Be2HfS4 in P-3m1 by DFT-HSE06 → calculated band gap Eg 1.7 eV
Ba3WO6 in Fm-3m by DFT-HSE06 → calculated minimum direct energy gap 4.15 eV, theoretical density 6.66 g cm⁻³
FeAsO4 in P2_1/c by r2SCAN+U → volume 10 Å³/atom; vs lab value: FeAsO4 (Imma): volume 13.14 Å³/atom (293 K, diffraction)
Li2MgSiO4 in Imma by r2SCAN+U → theoretical density 2.56 g cm⁻³
half-Heusler MgAgSb by r2SCAN+rVV10 → magnetization M 0.0 μ_B/atom
BiGeTe3 in P2_1/c by r2SCAN+D4 → ΔEf -0.1 eV atom⁻¹
SrCdBi2 in I4/mmm by DFT-r2SCAN → bulk modulus B 35 GPa
SrNi6 in P-31m by DFT-PBEsol → volume 15 Å³/atom
ZrI2Cl in Pmmn by r2SCAN+rVV10 → ΔEf -1.4 eV atom⁻¹
ZnAl3SiN5 in P1 by DFT-r2SCAN → volume 10 Å³/atom
scheelite-type NaReO4 by DFT-HSE06 → calculated band gap Eg 5.0 eV
AgAsF6 in R-3m by DFT-r2SCAN → ΔEf -2.0 eV atom⁻¹
KAg(OH)2 in C2/m by DFT-HSE06 → volume 15 Å³/atom
rock-salt MnN in Fm-3m by r2SCAN+rVV10 → theoretical density 6.29 g cm⁻³, cohesion energy 4.79 eV atom⁻¹, total density of states (TDOS) at EF 0.302 per eV per atom
Ta2Ni9Be in P-3m1 by DFT-PBEsol → magnetization M 0.0 μ_B/atom
Rb2MnI4 in P21/m by r2SCAN+rVV10 → largest local moment 4.39 Bohr magnetons, net magnetization 0.00 T, magnetic energy difference ΔE = E_other − EFM (lowest-energy other order) -2 meV per magnetic atom
PbThF6 in P-6 by DFT-HSE06 → calculated band gap Eg 7.0 eV
MgIr2O6 in P4_2/mnm by DFT-r2SCAN → largest local moment 0.38 Bohr magnetons, net magnetization 0.00 T, magnitude of the spin polarisation of the Fermi-level density of states 0.0 %, magnetic energy difference ΔE = E_other − EFM (lowest-energy other order) -11 meV per magnetic atom
LiCrO3 in Pnma by r2SCAN+U → volume 9 Å³/atom
YPdAs in P-62m by DFT-PBE → ΔEf -1.2 eV atom⁻¹
Y4CuCo3O12 in P-1 by r2SCAN+U → magnetization M 0.1 μ_B/atom
CaCo4O5 in C2/m by r2SCAN+U → magnetization M 0.0 μ_B/atom
Mn3In2O8 in C2/m by r2SCAN+U → calculated band gap Eg 1.3 eV
MnWO4 in F-43m by DFT-PBE → theoretical density 3.03 g cm⁻³, energy relative to the most stable decomposition products -33 meV atom⁻¹, cohesion energy 6.10 eV atom⁻¹; vs lab value: MnWO4 (huebnerite, P2/c): density 7.12 g/cm³ (specific gravity)